First-principles data

Within DFT-PBEsol, Ba<sub>3</sub>SrF<sub>8</sub> [No. 221] is found to have an atomic volume of 18.4 Å^3/atom. Within DFT-PBEsol, CoCu [P-6m2] is found to have an atomic volume of 11.0 Å^3/atom. A sheet of Sn2GeSe6 [C2/m] (2 layers) was studied in HSE06+D3(BJ), where its EA equals 5.41 eV. MgCd<sub>3</sub>HgTe<sub>5</sub> [No. 44] was studied in DFT (LDA), where its computed minimum vertical band gap equals 0.422 eV. An Al<sub>Ti</sub> center in 1T-TiS<sub>2</sub> (1 in 9) was studied in rev-vdW-DF2, where its substitution energy E<sub>sub</sub> equals 2.04 eV. Within r2SCAN+rVV10, perovskite KNiF3 [Pm-3m] is found to have a largest on-site spin moment of 1.676 μ_B. As measured, it has an ordered moment of 1.9 μB (perovskite, for Ni, neutron diffraction). A neutral V<sub>Zr</sub> center in ZrTi<sub>3</sub>N<sub>4</sub> [No. 221] (32-atom cell, from the pure elements) was studied in rev-vdW-DF2 (remark: doubtful: it includes the strain energy of another functional's geometry), where its defect formation energy equals 3.97 eV. Within DFT-PBE, the (11-20) facet of hcp Pt (6.9 Å film) is found to have a work function of 4.99 eV. As measured, Pt (fcc, Fm-3m) has a work function of 5.32 eV. Within DFT-PBEsol, AlB2-type HfB<sub>2</sub> is found to have a DOS near E<sub>F</sub> (about ±0.4 eV) of 0.083 states/eV per atom. Fe<sub>3</sub>NiO<sub>4</sub> [No. 47] (under +1% of biaxial strain in the (001) plane ({110} on the underlying cubic axes)) was studied in DFT-PBEsol, where its lattice constant a equals 3.035 Å, its cell length b equals 4.272 Å and its c-axis length equals 5.869 Å. Within PET-MAD-S 1.6 (machine-learned potential), P substituting for Te in a sheet of TiPtSe3Te (1 in 6) is found to have a substitution energy E<sub>sub</sub> of 0.88 eV. Within revPBE, the (001) facet of HfTiO<sub>4</sub> [No. 113] (18.5 Å film) (remark: doubtful: it includes the strain energy of another functional's geometry) is found to have a surface energy per unit area of 1.55 J/m². Within DFT-PBEsol, Hf2CN [P4/mmm] is found to have a DOS near E<sub>F</sub> (about ±0.4 eV) of 0.220 states/eV per atom, a highest phonon frequency at q = 0 for the cell used in the calculation of 581.9 cm⁻¹ and a mixing energy relative to HfC and HfN in the Fm-3m structure of -62.52 meV atom⁻¹. Within DFT-PBE, the (100) facet of InGa<sub>2</sub>As<sub>3</sub> [No. 119] (8.3 Å film) is found to have a computed minimum vertical band gap of 0.892 eV. ReRu [No. 166] was studied in vdW-DF-C09 (remark: doubtful: it includes the strain energy of another functional's geometry), where its E<sub>f</sub> equals 0.06 eV per atom. Within DFT-PBE, cubic perovskite YAlO<sub>3</sub> [No. 221] is found to have an atomic volume of 10.2 Å^3/atom. Experimentally, YAlO3 (P63/mmc) has a volume of 12.34 Å³/atom (diffraction). The (010) facet of scotlandite (PbSO<sub>3</sub>) (5.4 Å film) was studied in DFT (LDA), where its computed minimum vertical band gap equals 3.213 eV. Within PBE+D3(BJ), TaW2MoS8 [P3m1] is found to have a DOS near E<sub>F</sub> (about ±0.4 eV) of 0.174 states/eV per atom. In substituting for Ir in a sheet of CoIrCl6 (1 in 4) was studied in WC, where its ionisation energy equals 6.39 eV. Within PBE+D3(BJ), a sheet of Al2SeS [P63mc] (2 layers) (remark: doubtful) is found to have an ionisation energy of 5.83 eV. A Zn<sub>Ga</sub> center in hexagonal GaP (25% Zn) was studied in DFT-PBEsol, where its lattice constant a equals 3.791 Å, its c-axis length equals 6.379 Å, its average bond length at the dopant site (4 nearest neighbors) equals 2.349 Å and its relative change in volume per atom equals -1.056 %. Within PBE0, Bi substituting for P in As3P [R-3m] (1 in 8) (remark: doubtful) is found to have a computed max. energy gap near E<sub>F</sub> of 0.407 eV and a computed HOMO-LUMO energy gap ΔE<sub>HL</sub> of 0.407 eV. CuP<sub>2</sub> [No. 14] was studied in DFT-PBE, where its lattice constant a equals 5.826 Å, its cell length b equals 4.846 Å and its c-axis length equals 7.570 Å. Measurements on it find a = 5.8, b = 4.806, c = 7.526 Å (X-ray diffraction, on the paper's own axes). Within DFT-PBE, a Sn<sub>In</sub> center in In<sub>2</sub>GaAs<sub>3</sub> [No. 119] (25% Sn) is found to have a lattice constant a of 4.306 Å, a c-axis length of 18.34 Å, an average bond length at the dopant site (4 nearest neighbors) of 2.705 Å and a relative change in volume per atom of 2.575 %.